{"compound": "In4GaAs2Sb3", "space_group": "R3m", "system": "(11-20) surface, 4.4 Å film", "method": "DFT (PBE)", "remark": "doubtful: it includes the strain energy of another functional's geometry", "surface energy σ [J m⁻²]": 0.32}
{"compound": "ordered CdS0.25Se0.75", "space_group": "Pmm2, No. 25", "method": "PET-OMat-S+D3(BJ) (machine-learned potential)", "heat of formation [eV/atom]": -0.58}
{"compound": "Co3NiB2", "space_group": "Fmm2, No. 42", "method": "DFT (PBE)", "heat of formation [eV/atom]": -0.23}
{"compound": "ordered Ba0.5Sr0.5HfO3", "space_group": "Cmmm, No. 65", "method": "DFT (r2SCAN)", "heat of formation [eV/atom]": -3.74}
{"compound": "CdZn3S3Se", "space_group": "Cm", "system": "P substituting for S (site 2 of 6), 8.33% P", "method": "DFT (PBEsol)", "remark": "doubtful", "total spin moment ms of the cell [μ_B]": 0.113, "maximum local spin moment [μ_B]": 0.027}
{"compound": "FeNiI2Br2", "system": "2D form", "method": "DFT (PBEsol)", "density of states N(E) averaged over approximately EF ± 0.4 eV [states/eV per atom]": 0.719, "electron spin polarization in an energy window around EF [%]": -71.00, "maximum local spin moment [μ_B]": 3.359}
{"compound": "ordered In0.25Ga0.25Al0.5N", "space_group": "I-4, No. 82", "system": "point defect Sn_Al (site 2 of 2), on 1 of 8 sublattice sites", "method": "MACE-MPA-0+D3(BJ) (machine-learned potential)", "substitution energy [eV]": 3.25}
{"compound": "WMoS4", "space_group": "Pmmn", "system": "Al substituting for Mo, 12.5% Al", "method": "B3LYP", "remark": "doubtful", "calculated largest gap near EF [eV]": 0.816, "calculated HOMO-LUMO gap [eV]": 0.816, "measured": "undoped WMoS4 (alloy, P63/mmc): band gap 1.4 eV (photoluminescence at ambient conditions)"}
{"compound": "ordered Zr0.5Ti0.5PtSe2Te2", "system": "2D form", "method": "rSCAN", "remark": "doubtful", "valence band maximum below the vacuum level [eV]": 5.03}
{"compound": "ordered In0.5Al0.25Ga0.25Se0.5Te0.5", "system": "2D form", "method": "DFT (PBE)", "electron affinity [eV]": 4.54}
{"compound": "Mg3B2O6", "space_group": "Pnnm", "method": "DFT (PBEsol)", "atomic volume [Å3/atom]": 9.3, "measured": "volume 9.29 Å³/atom (diffraction)"}
{"compound": "Au3CuSn4", "space_group": "P-3m1, No. 164", "method": "DFT (PBEsol)", "remark": "without LO-TO splitting", "top zone-centre optical mode [cm⁻¹]": 215}
{"compound": "ZrOs", "space_group": "Pm-3m, No. 221", "method": "DFT (PBE)", "atomic volume [Å3/atom]": 17.7, "measured": "volume 17.37 Å³/atom (diffraction)"}
{"compound": "BN", "space_group": "P-6m2", "system": "sheet, 2 layers", "method": "GLLB-SC", "calculated energy gap [eV]": 7.49, "measured": "BN (P-6m2): optical gap 5.83 eV (film, 1 layer, UV-vis absorption)"}
{"compound": "LaYO3", "space_group": "P-3m1", "system": "(11-20) surface, 3.8 Å film", "method": "hybrid DFT (HSE06)", "calculated minimum direct band gap [eV]": 3.954}
{"compound": "Sc3Al2N5", "space_group": "Immm", "system": "(010) surface, 8.9 Å film", "method": "DFT (PBE)", "valence band maximum below the vacuum level [eV]": 3.90}